Formula & Symmetry & System & Functional & Remark & Result & expt. \\
\hline
HgAlInS2Se2 & C2 & Ag_Hg center, 1 in 5 & GGA-PBE & - & total spin moment per cell 0.903 μ_B; highest spin moment of any atom 0.142 μ_B & - \\
AgBiAsI & R3m & (11-20) facet, 8.3 Å film & GGA-PBEsol & doubtful: the cells may differ in a second way, such as a distortion that only some of them made, so their differences needn't come from the stated change & electron affinity χ 4.55 eV & - \\
Pb6S5Se & C2/m & (100) facet, 12.8 Å film & PET-OMat-S (machine-learned potential) & - & surface formation energy 0.27 J/m^2 & - \\
Co & - & (0001) film, about 12 Å thick, with Ir for the outermost Co & GGA-PBE & - & density of states N(E) averaged over approximately EF ± 0.2 eV 0.978 states/eV per atom; degree of spin polarisation around EF -26.78 %; highest spin moment of any atom 1.696 μ_B & - \\
rhombohedral SbI3 & R-3 & - & PBE+D3(BJ) & - & one-third of the trace of the high-frequency dielectric tensor 7.599; polarization-averaged long-wavelength refractive index 2.757 & electronic permittivity 4.4 (along c), refractive index 2.78 (at 589 nm, 298 K) \\
NbP & I41md & (110) facet, 7.0 Å film & revPBE & - & theoretical bandgap energy 0.00 eV & bulk NbP (I41md): band gap 0 eV (a metal, no gap) \\
Ga3AlAs4 & Cm & - & GGA-PBEsol & - & theoretical bandgap energy 0.33 eV & Ga0.75Al0.25As (alloy, F-43m): band gap 1.81 eV (film, 300 K, direct, reflectivity) \\
NbTiS4 & P-6m2 & neutral Ti-on-Nb antisite, 24-atom cell, from the pure elements & MACE-MPA-0 (machine-learned potential) & doubtful: it includes the strain energy of another functional's geometry & formation enthalpy -0.34 eV & - \\